Simulation summary

SevenNet-l3i5+D3(BJ) (machine-learned potential) gives LaScTa2O8 [P2] a bulk modulus of 135 GPa. GGA-PBEsol predicts that RuCo3Si8 [R-3m] has an energy of formation of -0.52 eV/atom. GGA-PBE predicts that AuFeOS [Cmme] (on the lattice of AuFeOSe) has a mean distance to the nearest neighbour of 2.333 Å and a mean distance from the S site to its 13 nearest neighbours of 3.132 Å. GGA-PBEsol gives Sc3InN4 [R-3m] (+1.6% uniaxial strain along [0001]) a lattice constant a of 3.197 Å, a lattice constant c of 31.59 Å, a density of 5.445 g/cm³, a mean distance to the nearest neighbour of 2.254 Å, a shortest distance from Sc to its first shell of neighbours of 2.234 Å and a longest distance from Sc to its first shell of neighbours of 2.263 Å. GGA-PBE gives AgGaOS [P3m1] a density of states within about 0.2 eV of the Fermi level of 0.383 states/eV per atom. LDA predicts that BeMg3Hg3Se7 [R3m] has a volume of 25.3 Å³/atom. HSE gives cubic perovskite lead metastannate a calculated band gap of 2.68 eV. Experimentally, PbSnO3 (Fd-3m) has a band gap of 2.8 eV (powder, UV-vis diffuse reflectance). PET-OMAD-S (machine-learned potential) gives ordered Na0.5Li0.5NbO3 [R3] (at 2 GPa) a volume of 11.2 Å³/atom. SevenNet-l3i5 (machine-learned potential) gives fcc palladium (at 7.5 GPa) a volume of 14.9 Å³/atom. In the lab, Pd (Fm-3m) at ambient pressure shows a volume of 14.75 Å³/atom (diffraction). r²SCAN predicts that ordered Hf1.5Ti0.5AlC [P3m1] (+0.75% (10-10) biaxial strain) has a density of states within about 0.2 eV of the Fermi level of 0.302 states/eV per atom, an energy relative to the unstrained cell of 1.844 meV/atom and a mean in-plane stress, positive in tension of 2.446 GPa. GGA-PBEsol predicts that barium aluminum niobate (Ba2AlNbO6) [Fm-3m] has a volume of 12.5 Å³/atom. GGA-PBEsol predicts that TaSbO5 [P1] (ordered, space group P1, 33% unlike pairs) has an energy of formation of -2.07 eV/atom. r²SCAN gives ScGaGeO [R-3m] (using the ScAlGeO cell parameters) a mean distance to the nearest neighbour of 2.165 Å and a mean distance from the Ga site to its first shell of neighbours of 1.864 Å. PBE+D3(BJ) predicts that GeS2 [P42/nmc] (-4.5% biaxial strain in the (001) plane, other dimensions held) has a static permittivity of 9.8. PBE+D3(BJ) gives WMo2S6 [P3m1] (+2% uniaxial strain along [11-20]) a hole mass (harmonic mean over directions) of 0.639 m_e, an energy relative to the unstrained cell of 4.391 meV/atom and a uniaxial stress, positive in tension of 4.117 GPa. PW91 gives PbGe3Si2N8 [Pm] (-1.2% uniaxial strain along [010]) (remark: doubtful) a hole mass (harmonic mean over directions) of 7.569 m_e. r²SCAN gives Ba2AuSbSe4 [Pmmm] a density of states within about 0.2 eV of the Fermi level of 0.201 states/eV per atom. GGA-PBE predicts that TiTaFe2 [Fm-3m] has a density of states within about 0.2 eV of the Fermi level of 0.774 states/eV per atom, a mean Fermi velocity of 3.523 10⁵ m/s, a spin polarisation near the Fermi level of 63.78 % and a largest spin moment on one atom of 0.653 μB. GGA-PBEsol gives titanium dioxide (TiO2) [Pnma] a lowest optical phonon at the zone centre (negative if imaginary) of 22.54 cm⁻¹. GGA-PBE gives ordered Ba0.5Ca0.5TiO3 [P4mm] (+1.5% (001) biaxial strain) (remark: doubtful) a hole mass (harmonic mean over directions) of 1.571 m_e. optB86b-vdW+U predicts that MnAlF5 [Cmcm] (no spin) (remark: doubtful: it includes the strain energy of another functional's geometry) has an energy relative to the ferromagnetic start of 4510 meV per Mn atom. HSE06@PBE predicts that Cd5MgS5Se [P3m1] (at 0.5 GPa) has a calculated smallest direct gap of 1.793 eV. r2SCAN+rVV10 predicts that maricite sodium manganese phosphate [Pnma] (-1.5% (100) biaxial strain) (remark: not the ground state) has a largest spin moment on one atom of 4.202 μB. GGA-PBEsol predicts that NaAuC2N2 [R-3] has a mean electron mass of 0.21 m_e.